DFT results

PET-OMat-S (machine-learned potential) predicts that GeSi2O6 in C222, orthorhombic (+1% isotropic strain within the (001) plane) has an average volume per atom of 15.0 Å^3/atom. PBE gives ScPb2TaO6 in Imm2, orthorhombic (Pmm2 site ordering, fraction of unlike pairs = 100%) a conduction-band effective mass of 0.32 m_0. PBE+D3(BJ) gives InGa3Se4 in P3m1 a C13 of 11.93 GPa, a C33 of 35.81 GPa, a C44 of 10.21 GPa and a Poisson's ratio (Voigt–Reuss–Hill average) of 0.252. MS2 gives CaGa2 in P6/mmm an electronic density of states at the Fermi level N(EF) of 0.418 states/eV per atom and a mean magnitude of the group velocity on the Fermi surface of 7.335 10⁵ m/s. RPBE predicts that LuYAl2O6 in R32 has a calculated VBM–CBM gap of 5.41 eV. As measured, SrRuO3 (orthorhombic perovskite, Pnma) at ambient pressure has a saturation moment per atom of 0.28 μB. PBE predicts that cubic SrRuO3 (under an applied pressure of 5 GPa) has a net spin moment of 0.33 μB/atom. WC predicts that VCl2 in C2/m (-3% biaxial strain in the (001) plane) has a net spin moment of 0.00 μB/atom. PBEsol predicts that alpha-Si3N4 ((0001) in-plane biaxial strain of +1.5%, no out-of-plane cell relaxation) has a ΔE vs. the undeformed cell of 7.716 meV per atom and a half-trace of the in-plane stress tensor (compression negative) of 7.859 GPa. When AlN (P63mc) is measured, the volume is 10.43 Å³/atom (diffraction). r2SCAN+rVV10 gives AlN an average volume per atom of 10.4 Å^3/atom. MACE-MPA-0 (machine-learned potential) predicts that a 2D sheet of WPI (remark: without LO-TO splitting) has a highest Γ-point phonon frequency of 261 cm^-1. PBE gives BaPbO2 in P4/mmm, tetragonal a C13 of 47.02 GPa, a C33 of 145.6 GPa and a C44 of 35.20 GPa. PBE gives MgAgZnSn in F-43m, cubic a mean density of states in a window of roughly ±0.2 eV centred on EF of 0.454 states/eV per atom and a mean magnitude of the group velocity on the Fermi surface of 10.66 10⁵ m/s. PBE+D3(BJ) predicts that SbSI in Pnma (+2.25% uniaxial strain along [001]) has a distance from antimony to the furthest atom in its first coordination sphere of 2.686 angstrom and an average lateral strain of -0.468 %. WC gives KYS2 in R-3m, rhombohedral (uniaxial strain ε = +1.5% along [11-20]) a ΔE vs. the undeformed cell of 1.410 meV per atom and a σ_uniaxial (tensile > 0) of 1.189 GPa. PBEsol predicts that VNbO4 in P-4m2, tetragonal (under an applied pressure of 6 GPa) has a cell length a of 3.395 angstrom, a lattice parameter c of 4.958 angstrom, a ρ_calc of 6.040 g/cm³, a mean nearest-neighbor separation of 1.959 angstrom and an average nearest-neighbor distance at the 4-coordinate V site of 1.968 angstrom. In the lab, In0.5Al0.5N (alloy, wurtzite, P63mc) shows an optical gap of 2.56 eV (film, sputtered on sapphire, degenerate n-type 10^20-10^21 cm-3, Burstein-Moss shifted). WC predicts that ordered In0.5Al0.5N in P3m1, trigonal (uniaxial strain ε = -4.5% along [0001]) has a calculated VBM–CBM gap of 1.16 eV. In the lab, SrSnO3 (orthorhombic, Pnma) shows an optical gap of 3.88 eV (powder, UV-Vis reflectance). HSE06@PBE predicts that tetragonal SrSnO3 has a calculated VBM–CBM gap of 3.45 eV. LDA predicts that AuGaTe2 in I4/mcm, tetragonal (fixed InGaTe2 cell) has a mean density of states in a window of roughly ±0.4 eV centred on EF of 0.892 states/eV per atom. PBE gives GaAl4P3As2 in Imm2 (+2% biaxial strain in the (001) plane) a conduction-band effective mass of 0.38 m_0. PBEsol predicts that In2GaAlSb4 in P3m1, trigonal ((0001) in-plane biaxial strain of +2.4%, no out-of-plane cell relaxation) has a mean nearest-neighbor separation of 2.752 angstrom, a shortest Ga–neighbor distance in the first coordination shell of 2.687 angstrom and a distance from gallium to the furthest atom in its first coordination sphere of 2.757 angstrom. MACE-MPA-0+D3(BJ) (machine-learned potential) gives Ga2AlSb3 in P3m1 a B0 of 57 GPa. r2SCAN+rVV10 gives PbSnSSe in P-6m2 (at 1 GPa) an average volume per atom of 33.4 Å^3/atom. PBE+D3(BJ) gives WMoSe4 in Pmma (+1% biaxial strain in the (001) plane, other dimensions held) (remark: without LO-TO splitting) a highest Γ-point phonon frequency of 336 cm^-1. In experiments on unstrained Te (trigonal, P3121), the highest zone-centre phonon is 140 cm⁻¹ (300 K, Raman scattering). PBE+D3(BJ) gives trigonal Te in P3_121, trigonal (+3% strain along the [1-100] axis, no transverse cell relaxation) (remark: without LO-TO splitting) a highest Γ-point phonon frequency of 129 cm^-1.